First-principles data

Task: estimate the SevenNet-0 (machine-learned potential) result for AlHf4P (#97).
Answer: volume 18.8 Å³ per atom

Q: What does AM05 give for Al6Os2FeTi2Hf (#44)?
A: The volume is 14.3 Å³ per atom.

Q: What does HSE03 give for ordered Cd0.25Hg0.75Se (#221)?
A: The volume is 23.5 Å³ per atom.

Q: What does MS-B86bl give for SrCuTeF (P4/nmm)?
A: The volume is 21.2 Å³ per atom.

Task: estimate the optB88-vdW result for Pt3Au5 (R-3m).
Answer: volume 17.1 Å³ per atom

Q: What does PBEsol give for Rh2Zn (#227)?
A: The volume is 14.9 Å³ per atom.

Q: What does r²SCAN+D3(BJ) give for Zn2OSe (#156) (external pressure of 1 GPa)?
A: The volume is 16.5 Å³ per atom.

Q: What does LDA give for InAl3As2Sb2 (R3m)?
A: The volume is 26.6 Å³ per atom.

In experiments on unstrained SnO2 (P42/mnm), the volume is 11.91 Å³/atom (diffraction).
Q: What does r²SCAN+rVV10 give for SnO2 (tin dioxide) (#61) (+1% biaxial strain parallel to (001))?
A: The volume is 11.0 Å³ per atom.

As measured, PdCs2F6 (Fm-3m) has a volume of 20.25 Å³/atom (diffraction).
Task: estimate the PET-MAD-S 1.6 (machine-learned potential) result for PdCs2F6 (#164).
Answer: volume 18.4 Å³ per atom

Q: What does PET-MAD-S 1.6+D3(BJ) (machine-learned potential) give for ordered Sn0.2Si0.8C (#119)?
A: The volume is 11.3 Å³ per atom.

Task: estimate the HSE06 result for AlHf2Si2 (#71).
Answer: volume 16.7 Å³ per atom